Simulation summary

compound & space group & case & method & remark & result & experimental value \\
\hline
La$_2$TiMnO$_6$ (lanthanum titanium manganese oxide) & Fm-3m, No. 225 & - & DFT-LDA & - & volume 11 Å³/atom & - \\
trigonal As1 Br1 Mn2 & P3m1 & - & hybrid DFT (HSE06) & doubtful: differences from other cells or methods may come from unequal k-meshes, smearings or other settings & largest spin moment on one atom 4.155 μB & - \\
alpha-BiB3O6 & C2 & -0.8% uniaxial strain along [001] & DFT (PBEsol) & doubtful & lattice constant b 5.201 Å & BiB3O6 (C2): a = 7.12, b = 4.995, c = 6.508 Å (four-circle X-ray diffraction, on the paper's own axes) \\
YScB2O6 & R-3 & +1% biaxial strain in the (0001) plane & PET-OMat-S (machine-learned potential) & - & volume 11 Å³/atom & - \\
ordered Ta$_{0.25}$Nb$_{0.75}$Si$_{0.75}$Ge$_{0.25}$ & Pm, No. 6 & +2.4% [001] uniaxial strain & PET-MAD-S 1.6 (machine-learned potential) & doubtful: it relaxed to a cell whose proportions differ from the given one's by over 8% & volume 16 Å³/atom & - \\
LaScTa2O8 & Cm & -1.5% uniaxial strain along [001] & DFT (PBEsol) & - & lattice constant a 15.02 Å; lattice constant b 3.898 Å; lattice constant c 5.405 Å; density 7.083 g/cm³; mean distance to the nearest neighbour 1.979 Å; shortest distance from Ta to its first shell of neighbours 1.836 Å & - \\
BSb & P-6m2, No. 187 & - & PBE+D2 & without LO-TO splitting & highest zone-center phonon 720 cm-1 & - \\
fluorite MgF$_2$ & - & - & RPBE & - & volume 11 Å³/atom & MgF2 (P42/mnm): volume 10.88 Å³/atom (diffraction) \\
Mn$_2$CoNi intermetallic & P2/m, No. 10 & biaxially strained by +2.4% in the (001) plane & MEAM (force field) & - & energy relative to the unstrained cell 11.25 meV/atom; mean in-plane stress, positive in tension 6.123 GPa & - \\
NbO$_2$ (niobium oxide) & I4$_1$/amd, No. 141 & - & CHGNet 0.3.0 (machine-learned potential) & - & volume 13 Å³/atom & NbO2 (I41/a): volume 11.69 Å³/atom (diffraction) \\
Ag9CuIn2Sn4 & Cm & +3% uniaxial strain along [100] & MACE-MPA-0 (machine-learned potential) & - & energy relative to the unstrained cell 1.390 meV/atom; uniaxial stress, positive in tension 0.706 GPa & - \\
Pb$_3$GeTeSe$_3$ & Cm, No. 8 & - & DFT (PBE) & - & formation energy -0.4 eV/atom & - \\